| crystal | symmetry | system | lab value | functional | remark | calculated smallest direct gap [eV] |
|---|---|---|---|---|---|---|
| tetragonal AlAgS2 | P-4m2 | in the AgAlSe2 lattice | unstrained AlAgS2 (chalcopyrite, I-42d): band gap 3.13 eV | ωB97X | - | 6.892 |
| rhombohedral ZnHOF | R3m | relaxed from R3m | - | GGA-PBEsol | - | 2.948 |
| rhombohedral TiSrO3 | R-3c | - | TiSrO3 (cubic perovskite, Pm-3m): smallest direct gap 3.77 eV (single crystal, 300 K, spectroscopic ellipsometry) | DD-RSH-CAM | - | 4.257 |
| rhombohedral InScSb2S6 | R3m | (0001) biaxial strain, ε∥ = +3%, ε⊥ = 0 | - | HSE | - | 1.235 |
| trigonal PSeCl | P3m1 | - | - | HSE06+D3 | - | 1.662 |
| lithium niobate-type FeTiO3 | - | - | - | rVV10 | doubtful: the gap is so narrow that the bands may be crossed or inverted | 0.238 |
| rhombohedral ZnBe3S2Se2 | R3m | (0001) biaxial strain, ε = -4.5% | - | r²SCAN | - | 2.498 |
| rhombohedral AlGa3Zn2O8 | R-3m | (0001) biaxial strain, ε∥ = +3%, ε⊥ = 0 | - | WC | - | 2.510 |
| monoclinic GeSi3C3Sn | Cm | (010) biaxial strain, ε = +1% | - | HSE | - | 0.790 |
| Ge2SiN4 | Fd-3m | +3% biaxial strain in the (111) plane | - | DD-RSH-CAM | - | 3.083 |
| orthorhombic Al3B2As5 | Imm2 | in the Ga3B2As5 lattice | - | HSE | - | 1.477 |
| tetragonal Bi2Ba5OSe | P4/mmm | in the Ba5Bi2OTe lattice | - | HSE | - | 1.072 |
| orthorhombic SrP | Immm | in the SrAs lattice | - | optB88-vdW | doubtful: the gap is so narrow that the bands may be crossed or inverted | 0.743 |
| tetragonal Hg5S4Se | I-4 | - | - | HSE | - | 0.260 |
| rhombohedral AlCdSbTe | R3m | - | - | DD-RSH-CAM | - | 1.727 |
| orthorhombic AlIn3As2Sb2 | Cmm2 | under uniaxial strain of +1% in the [010] direction, other dimensions fixed | - | CAM-B3LYP | - | 2.683 |